We ran DFT (PBEsol) on SrNi2As2 in #129 (keeping the SrPt2As2 lattice) and found that its DOS within ~0.2 eV of E_F is 0.737 states/eV per atom. When Al2O2Se in #139 is calculated with DFT-LDA, the DOS within ~0.2 eV of E_F is 0.135 states/eV per atom. When HfZrN2 in P-6m2 is calculated with DFT-LDA, the DOS within ~0.2 eV of E_F is 0.269 states/eV per atom. When Hf3InN4 in #221 is calculated with DFT (PBEsol), the DOS within ~0.2 eV of E_F is 0.316 states/eV per atom. We ran DFT (PBEsol) on CoFe in #187 (remark: doubtful: a missing or small moment may come from starting with too little spin, or none) and found that its DOS within ~0.2 eV of E_F is 1.737 states/eV per atom and its mean magnitude of the group velocity on the Fermi surface is 2.552 10⁵ m/s. We ran revPBE on CaHf2Pb2 in #129 and found that its DOS within ~0.2 eV of E_F is 1.059 states/eV per atom. When HfWC2 in R-3m (-1.2% biaxial strain in the (11-20) plane) is calculated with DFT (r2SCAN), the DOS within ~0.2 eV of E_F is 0.260 states/eV per atom, the mean magnitude of the group velocity on the Fermi surface is 6.494 10⁵ m/s, the E_strained − E_unstrained is 7.058 meV/atom and the mean in-plane normal stress in the tension-positive convention is -8.540 GPa. When fcc metallic silver is calculated with DFT (PBEsol), the DOS within ~0.2 eV of E_F is 0.263 states/eV per atom, the mean magnitude of the group velocity on the Fermi surface is 14.19 10⁵ m/s, the G_VRH is 35.09 GPa, the VRH Young's modulus is 95.93 GPa, the C11 is 145.0 GPa and the C12 is 107.8 GPa. Measurements on it find a shear modulus of 27 GPa, a Young's modulus of 82.7 GPa (fcc), a C11 of 124 GPa (single crystal, 300 K) and a C12 of 92 GPa (cubic, 298 K). We ran DFT (PBE) on RhAuPb4 in #97 (uniaxial [110] strain of +1.6%) and found that its DOS within ~0.2 eV of E_F is 0.517 states/eV per atom, its E_strained − E_unstrained is 1.090 meV/atom and its longitudinal stress in uniaxial tension (+) or compression (−) is 0.837 GPa. When D03 Cu3Al is calculated with WC, the DOS within ~0.2 eV of E_F is 0.270 states/eV per atom and the mean magnitude of the group velocity on the Fermi surface is 11.68 10⁵ m/s. We ran rev-vdW-DF2 on WCrTe4 in #187 ((0001) biaxial strain, ε_∥ = +2.4%, ε_⊥ = 0) and found that its DOS within ~0.2 eV of E_F is 0.390 states/eV per atom, its spin polarization near the Fermi level is 79.30 %, its largest local magnetic moment (spin contribution) is 2.395 μ_B, its E_strained − E_unstrained is 11.15 meV/atom and its mean in-plane normal stress in the tension-positive convention is 2.796 GPa. When carborundum (SiC) in #194 (uniaxial [11-20] strain of -1%) is calculated with DFT (PBEsol), the DOS within ~0.2 eV of E_F is 0.118 states/eV per atom. We ran DFT (PBEsol) on rhombohedral elemental antimony (uniaxial strain ∥ [0001]: +1.5%, transverse dimensions constant) (remark: doubtful: the k-mesh, or the interpolation on it, may be too coarse) and found that its DOS within ~0.2 eV of E_F is 0.087 states/eV per atom. We ran DFT (PBEsol) on ZnSnAsSb in #160 (uniaxial strain ∥ [1-100]: +2%, transverse dimensions constant) (remark: doubtful) and found that its DOS within ~0.2 eV of E_F is 0.053 states/eV per atom. We ran DFT-LDA on Ti2Mo2CN in #119 and found that its DOS within ~0.2 eV of E_F is 0.795 states/eV per atom. When hcp cobalt metal is calculated with DFT-LDA (remark: doubtful), the DOS within ~0.2 eV of E_F is 0.960 states/eV per atom, the mean magnitude of the group velocity on the Fermi surface is 3.384 10⁵ m/s and the spin polarization near the Fermi level is -34.36 %. We ran PBE+U on ZnGa2PbO6 in #187 (remark: doubtful) and found that its DOS within ~0.2 eV of E_F is 0.135 states/eV per atom. When Sr2TiNbO6 in #123 (-3% equibiaxial strain in (001)) is calculated with rev-vdW-DF2, the DOS within ~0.2 eV of E_F is 0.191 states/eV per atom. We ran DFT (r2SCAN) on TaZr2N3 in #139 (uniaxial [100] strain of +1.5%) and found that its DOS within ~0.2 eV of E_F is 0.355 states/eV per atom and its longitudinal stress in uniaxial tension (+) or compression (−) is 4.077 GPa. We ran DFT (PBE) on TiPdNi2Ge4 in #6 and found that its DOS within ~0.2 eV of E_F is 0.677 states/eV per atom. We ran WC on NiAgCuAl in #216 and found that its DOS within ~0.2 eV of E_F is 0.439 states/eV per atom and its mean magnitude of the group velocity on the Fermi surface is 7.865 10⁵ m/s. We ran PW91 on Ta in Im-3m and found that its DOS within ~0.2 eV of E_F is 1.363 states/eV per atom and its mean magnitude of the group velocity on the Fermi surface is 5.852 10⁵ m/s. When nickel (Ni) in #225 is calculated with LAK, the DOS within ~0.2 eV of E_F is 1.128 states/eV per atom, the mean magnitude of the group velocity on the Fermi surface is 3.716 10⁵ m/s, the spin polarization near the Fermi level is -77.67 % and the largest local magnetic moment (spin contribution) is 0.831 μ_B. Experiment gives it an ordered moment of 0.6 μB (for Ni, reduced to saturation at 0 K). We ran r2SCAN+D3(BJ) on PbCu2 in #139 and found that its DOS within ~0.2 eV of E_F is 0.390 states/eV per atom and its mean magnitude of the group velocity on the Fermi surface is 9.708 10⁵ m/s.